Compound & Symmetry & System & Theory & Computed bandgap energy [eV] & measured \\
\hline
WSSe & - & two-dimensional crystal, -0.8% biaxial strain in its plane & HSE06@PBE & 2.31 & - \\
hexagonal Zr2V & P-6m2, #187 & on the lattice of Ti2V & PBEsol & 0.00 & - \\
CsRb3I2Br2 & I4/mmm & - & HSE06@PBE & 4.75 & - \\
GeSiO4 & Cc & +2% biaxial strain in the (100) plane & HSE06@PBE & 6.58 & - \\
tetragonal CaIn2Si2 & P4mm, #99 & +0.5% uniaxial strain along [001] & PBE+D4 & 0.00 & - \\
trigonal TaSiC2 & P3m1, #156 & +1% biaxial strain in the (0001) plane & AM05 & 0.00 & - \\
rhombohedral cadmium chloride & R-3m, #166 & +1.5% uniaxial strain along [1-100], other dimensions held & LDA & 3.04 & unstrained CdCl2 (R-3m): band gap 6.4 eV (single crystal, near-normal-incidence reflectance) \\
rhombohedral HfTaCN & R3m, #160 & on the lattice of HfZrCN & LDA & 0.00 & - \\
cubic perovskite lanthanum aluminate & - & +1.5% biaxial strain in the (111) plane & GW (G0W0@PBE) & 4.59 & unstrained LaAlO3 (perovskite, R-3c): band gap 5.6 eV \\
La2AgCuSi2 & P-6m2 & +0.8% uniaxial strain along [0001] & LDA & 0.00 & - \\
monoclinic Ge2SiN4 & Pm, #6 & +3% biaxial strain in the (001) plane, other dimensions held & HSE06@PBE & 3.67 & - \\
In3Se2S & - & two-dimensional crystal, +0.5% biaxial strain in its plane & PBEsol+D3(BJ) & 1.45 & - \\
GaInNAs & P3m1 & - & PBE & 0.00 & - \\
monoclinic ordered MoS0.25Se1.25Te0.5 & Pm, #6 & -0.75% uniaxial strain along [010] & LDA & 0.43 & - \\
tetragonal silver aluminate & P4/mmm, #123 & - & r2SCAN & 0.00 & AgAlO2 (Pna21): band gap 2.95 eV (powder) \\
tetragonal In2Al5Sb7 & I-4m2, #119 & - & HSE06 & 1.65 & - \\
hcp Re & P63/mmc & at 2.5 GPa & PBE & 0.00 & Re (P63/mmc) at ambient pressure: band gap 0 eV (a metal, no gap) \\
tetragonal Ba2PbSn3O9 & P4/mmm, #123 & +2% uniaxial strain along [100] & r2SCAN & 1.63 & - \\
Ga2PAs & P-4m2 & +0.5% biaxial strain in the (100) plane & PBE & 0.65 & unstrained Ga2PAs (alloy, F-43m): band gap 2.0 eV (300 K) \\
tetragonal Pb3ZrNb2O9 & P4/mmm, #123 & +2% biaxial strain in the (001) plane, other dimensions held & PBEsol & 0.00 & - \\
Ca2PbP2 & P-4m2 & - & RPBE & 0.27 & - \\
cubic PdCuAuSn & F-43m, #216 & at 5 GPa & r2SCAN & 0.00 & - \\
GeSi2O6 & C2 & - & PBEsol & 4.45 & - \\
hexagonal Al2PCl & P-6m2, #187 & - & HSE06 & 0.00 & - \\